Simulation summary

With r²SCAN, we obtain for defect chalcopyrite mercury gallium selenide a formation energy per atom of -0.61 eV atom⁻¹.
Calculations on Ta6Al7 in R-3m with r²SCAN yield a magnetization M of 0.00 Bohr magnetons per atom.
With r²SCAN, we obtain for chalcopyrite copper gallium selenide a calculated smallest direct band-gap energy E_g,dir of 0.54 eV. In experiments on it, the band gap is 1.7 eV (experimental value quoted from Samanta).
Calculations on ThOTe (thorium oxytelluride) in P4/nmm, tetragonal with HSE06 yield a calculated bandgap energy of 1.42 eV. When it is measured, the optical gap is 1.45 eV (at an unstated temperature, by optical absorption, on a single crystal).